DFT results

Calculations on cubic KSrCeSbO₆ (F4̄3m) with DFT (r2SCAN) yield a formation energy of -2.64 eV/atom.
With hybrid DFT (HSE06), we obtain for tetragonal In₂SnSe (I4̄2d) a formation energy of -0.27 eV/atom.
With DFT (r2SCAN), we obtain for orthorhombic LaCrSe₃ (Pnma) a formation energy of -1.60 eV/atom.
With r²SCAN+rVV10, we obtain for monoclinic Rb₂Pb₂Te₃ (C2/c) a formation energy of -0.80 eV/atom.
With DFT (r2SCAN), we obtain for tetragonal Zn₂SeS (I4̄2d) a formation energy of -0.91 eV/atom.
Calculations on monoclinic PdP₂ (C2/c) with DFT (r2SCAN) yield a formation energy of -0.50 eV/atom.
With DFT (r2SCAN), we obtain for CdGa2GeN4 (I-42m) a formation energy of -0.33 eV/atom.
With DFT (r2SCAN), we obtain for cubic CaF₂ (Fm3̄m) a formation energy of -4.25 eV/atom. In experiments on it, the formation enthalpy is -1219.6 kJ/mol (fluorite, 298.15 K).
With DFT (r2SCAN), we obtain for tetragonal CsCu₄S₃ (P4/mmm) a formation energy of -0.53 eV/atom.
Calculations on orthorhombic Dy₄HgS₂ (Cmcm) with DFT (r2SCAN) yield a formation energy of -1.53 eV/atom.
With DFT (r2SCAN), we obtain for TiW3N4 (Pm-3m) a formation energy of -0.31 eV/atom.
Calculations on GaN with r²SCAN+rVV10 yield a formation energy of -0.71 eV/atom. As measured, it has a formation enthalpy of -100 kJ/mol.
Calculations on tetragonal LiCu₂P₂ (I4/mmm) with DFT (r2SCAN) yield a formation energy of -0.39 eV/atom.
With r²SCAN+U, we obtain for mawbyite (PbFe₂(AsO₄)₂(OH)₂) a formation energy of -1.49 eV/atom.
With DFT (r2SCAN), we obtain for rhombohedral ScIn₃S₆ (R3) a formation energy of -1.09 eV/atom.
Calculations on orthorhombic LaBO₃ with hybrid DFT (HSE06) yield a formation energy of -3.22 eV/atom.
With r²SCAN+rVV10, we obtain for trigonal SrMg₅Bi₄ (P3̄m1) a formation energy of -0.53 eV/atom.
Calculations on rhombohedral NdGa₃(BO₃)₄ (R32) with r²SCAN+rVV10 yield a formation energy of -2.64 eV/atom.
With r²SCAN+U, we obtain for orthorhombic Sr₂Mn₂O₅ (Pbam) a formation energy of -2.61 eV/atom.
Calculations on tetragonal SrIr₂GaSi (P4/nmm) with DFT (r2SCAN) yield a formation energy of -0.83 eV/atom.
With r²SCANh, we obtain for rhombohedral perovskite BiAlO₃ a formation energy of -2.25 eV/atom.
With DFT (r2SCAN), we obtain for cubic LiCuTe (F4̄3m) a formation energy of -0.56 eV/atom.
With HSEsol, we obtain for tetragonal Cu₄MnSe₄ (I4̄2m) a formation energy of -0.35 eV/atom.
With r²SCAN+rVV10, we obtain for monoclinic NaGeSbO₅ (C2/c) a formation energy of -1.87 eV/atom.